How well do first-principles methods describe Zn3As2O6 (P21/c)?

Volume: calculated: PBEsol 15.46 Å³/atom; SevenNet-0+D3(BJ) (machine-learned potential) 15.06 Å³/atom; r²SCAN 15.41 Å³/atom | lab: 15.22 Å³/atom (120 K, diffraction)